Computed values

At the DFT (r2SCAN) level, AgCuCa$_{4}$N$_{2}$ (Amm2, no. 38) shows a bulk modulus of 55 GPa.

At the DFT (r2SCAN) level, Ni$_{21}$Er$_{2}$B$_{6}$ (Fm$\bar{3}$m, no. 225) shows a bulk modulus of 221 GPa.

At the DFT (r2SCAN) level, LaIrSiP (P4/nmm) shows a bulk modulus of 114 GPa.

According to DFT (r2SCAN), NbRhIr2 (P4/mmm) has a bulk modulus of 317 GPa.

At the DFT (r2SCAN) level, Zn$_{6}$Cu$_{2}$Ni (P$\bar{3}$m1, no. 164) shows a bulk modulus of 125 GPa.

At the DFT (r2SCAN) level, FePt2Al4 (R-3m) shows a bulk modulus of 155 GPa.

At the r2SCAN+rVV10 level, CH$_{8}$BLiN$_{2}$O (C2/c, no. 15) shows a bulk modulus of 14 GPa.

According to DFT (r2SCAN), Pb2O(CO3) (P212121) has a bulk modulus of 22 GPa.

According to r2SCAN+rVV10, WZnO$_{4}$ (C2/c, no. 15) has a bulk modulus of 68 GPa. As measured, WZnO4 (wolframite, P2/c) has a bulk modulus of 145 GPa (powder, high-pressure x-ray diffraction).

According to r2SCAN+rVV10, TaBa$_{4}$P$_{4}$ (P4$_{2}$/nmc, no. 137) has a bulk modulus of 44 GPa.

According to r2SCAN+U, DyCrTeO6 (P-31c) has a bulk modulus of 166 GPa.

According to r2SCAN+rVV10, Cd$_{2}$Hg$_{2}$MgTe$_{5}$ (I$\bar{4}$m2, no. 119) has a bulk modulus of 42 GPa.

At the DFT (r2SCAN) level, ZnRh$_{4}$ZrSc$_{2}$ (R$\bar{3}$m, no. 166) shows a bulk modulus of 165 GPa.

According to DFT (r2SCAN), IrCa$_{2}$Sr$_{2}$O$_{6}$ (C2, no. 5) has a bulk modulus of 114 GPa.

According to r2SCAN+rVV10, NaTbSe2 (R-3m) has a bulk modulus of 44 GPa.

According to DFT (r2SCAN), Mo$_{3}$NaRbO$_{10}$ (Pnma, no. 62) has a bulk modulus of 38 GPa.

At the DFT (r2SCAN) level, CaBe2Ge2-type Ir$_{2}$CeSi$_{2}$ shows a bulk modulus of 177 GPa.

According to DFT (r2SCAN), TiAu2Zn (Fm-3m) has a bulk modulus of 152 GPa.

According to DFT (r2SCAN), LaNi3CuAl (P2/m) has a bulk modulus of 124 GPa.

According to DFT (r2SCAN), LiNb2O5 (Cmcm) has a bulk modulus of 133 GPa.

At the r2SCAN+rVV10 level, C7H16NPSi (P21/m) shows a bulk modulus of 8 GPa.

At the DFT (r2SCAN) level, Pt$_{3}$La$_{7}$ (P6$_{3}$mc, no. 186) shows a bulk modulus of 48 GPa.

At the DFT (r2SCAN) level, Rh$_{6}$FeTi (P4/mmm, no. 123) shows a bulk modulus of 249 GPa.

At the DFT (r2SCAN) level, Ni$_{5}$SrP$_{2}$ (Immm, no. 71) shows a bulk modulus of 123 GPa.